AuCrSe₄ (space group P2/m) by DFT-r2SCAN => average electron effective mass 0.55 m_e
MnIn₂IO₈ (space group Cmmm) by DFT-r2SCAN => average electron effective mass 0.38 m_e
K₄HF₃ (space group Pm-3m) by DFT-r2SCAN => average electron effective mass 1.00 m_e
ordered Ba₁.₅Sr₀.₅Ge (space group Ibam) by DFT-r2SCAN => average electron effective mass 0.14 m_e
LaIn₂GaBr₆ (space group R3) by r2SCAN+rVV10 => average electron effective mass 2.70 m_e
Na₆PbBr₈ (space group Fm-3m) by r2SCAN+rVV10 => average electron effective mass 0.66 m_e
ordered Rb₀.₅K₀.₅NaS (space group P4mm) by r2SCAN+rVV10 => average electron effective mass 0.32 m_e
CuIn₂GeO₆ (space group P1) by DFT-r2SCAN => average electron effective mass 17.00 m_e
SrYBr₅ (space group P2₁/m) by r2SCAN+rVV10 => average electron effective mass 9.40 m_e
STO (space group P4mm) by DFT-r2SCAN => average electron effective mass 0.67 m_e; vs observed: SrTiO3 (Pm-3m): electron mass 1.5 mₑ (a cyclotron mass, at a low temperature, by quantum oscillations, on electron-doped single crystals)
silica (space group Ama2) by DFT-r2SCAN => average electron effective mass 0.56 m_e; vs observed: SiO2 (amorphous): electron mass 0.5 m_e (film, tunnelling effective mass, thermally grown thin oxide, Fowler-Nordheim tunnelling)
PbReO₄Cl (space group C2/m) by r2SCAN+rVV10 => average electron effective mass 3.40 m_e
Ca₂GeTe₃ (space group Immm) by r2SCAN+rVV10 => average electron effective mass 0.14 m_e
Ga₄V₂O₉ (space group P-3c1) by r2SCAN+U => average electron effective mass 2.90 m_e
RhTeBr (space group P3m1) by r2SCAN+rVV10 => average electron effective mass 0.87 m_e
Cm₄O₃Br₄ (space group Pmm2) by r2SCAN+rVV10 => average electron effective mass 2.30 m_e
calcium orthotellurate (space group R-3) by DFT-r2SCAN => average electron effective mass 0.62 m_e
KAgMoBr₆ (space group C2/c) by r2SCAN+U+rVV10 => average electron effective mass 6.60 m_e
MnGa₂Br₄Cl₄ (space group C2/m) by r2SCAN+U+rVV10 => average electron effective mass 0.57 m_e
CsAtO₃ (space group R3m) by DFT-r2SCAN => average electron effective mass 0.50 m_e
KNa₂CrO₄ (space group I222) by r2SCAN+U => average electron effective mass 4.60 m_e
Na4AgCl5 (space group Immm) by DFT-r2SCAN => average electron effective mass 0.48 m_e
RaLaCuS₃ (space group Cmcm) by r2SCAN+rVV10 => average electron effective mass 0.62 m_e
Ca2MgS3 (space group Immm) by DFT-r2SCAN => average electron effective mass 0.45 m_e
Zn₂VO₄ (space group P4₁22) by r2SCAN+U => average electron effective mass 29.00 m_e
BaBiF₆ (space group R-3m) by DFT-r2SCAN => average electron effective mass 2.00 m_e
RbZn4P3 (space group P4/mmm) by DFT-r2SCAN => average electron effective mass 0.25 m_e
Cs₄OI₂ (space group I4/mmm) by r2SCAN+rVV10 => average electron effective mass 0.38 m_e
LiNpSbS4 (space group Imma) by r2SCAN+rVV10 => average electron effective mass 8.10 m_e
potassium hexafluoropalladate(IV) (space group P-3m1) by DFT-r2SCAN => average electron effective mass 4.50 m_e
RaBe₂As₂ (space group I4/mmm) by DFT-r2SCAN => average electron effective mass 0.50 m_e
TaO(AsO₄) (space group Pnma) by DFT-r2SCAN => average electron effective mass 0.94 m_e